DFT results

Task: estimate the hybrid DFT (HSE06) result for AgIn3As2Se2 in #115.
Answer: calculated max. energy gap near E_F 0.488 eV and calculated HOMO-LUMO gap 0.488 eV

Q: What does hybrid DFT (HSE06) give for Cl incorporated on the O sublattice (site 2 of 4) in CaMnGe2O7 in #5 (1-in-21 replacement)?
A: The calculated max. energy gap near E_F is 2.468 eV, the calculated HOMO-LUMO gap is 2.468 eV, the net spin magnetisation per cell is 10 μB and the largest on-site spin moment is 3.377 μB.

Task: estimate the TASK result for Sb incorporated on the Bi sublattice in BiAlO3 in #99 (1-in-8 replacement).
Answer: calculated max. energy gap near E_F 2.905 eV and calculated HOMO-LUMO gap 2.905 eV

Task: estimate the BEEF-vdW result for ordered In1.5Al0.5O3 in #187.
Answer: calculated max. energy gap near E_F 1.344 eV and calculated HOMO-LUMO gap 1.344 eV

Experimentally, Ba2In2O5 (Ima2) has an optical gap of 2.94 eV (at an unstated temperature, by diffuse reflectance spectroscopy, on a polycrystal).
Task: estimate the DFT (LDA) result for Se substituting for O (site 2 of 3) in Ba2In2O5 in Ima2 (1 in 20).
Answer: calculated max. energy gap near E_F 0.743 eV and calculated HOMO-LUMO gap 0.743 eV

Q: What does r2SCAN+rVV10 give for Zn incorporated on the Al sublattice in AgAlSSe in #24 (1-in-8 replacement) (remark: doubtful: the moment doesn't fit the electron count, so bands are partly filled on this k-mesh)?
A: The calculated max. energy gap near E_F is 2.005 eV and the calculated HOMO-LUMO gap is 0.000 eV.

Q: What does HISS give for Ga2Se2Te in #109?
A: The calculated max. energy gap near E_F is 2.923 eV and the calculated HOMO-LUMO gap is 2.923 eV.

Q: What does hybrid DFT (HSE06) give for neutral interstitial Cs in CsLaIn2Br6 in #146 (calculated in a cell of 30 atoms)?
A: The calculated max. energy gap near E_F is 2.186 eV, the calculated HOMO-LUMO gap is 0.941 eV, the net spin magnetisation per cell is 1 μB and the largest on-site spin moment is 0.232 μB.